Compound; Space group; Method; Calculated least direct gap [eV]; Density [g/cm³]; Energy above competing phases [meV/atom]; expt.
Cu1 F1 S1 Sr1; P4/nmm; DFT-HSE06; 2.81; 4.93; -20; band gap = 3.1 eV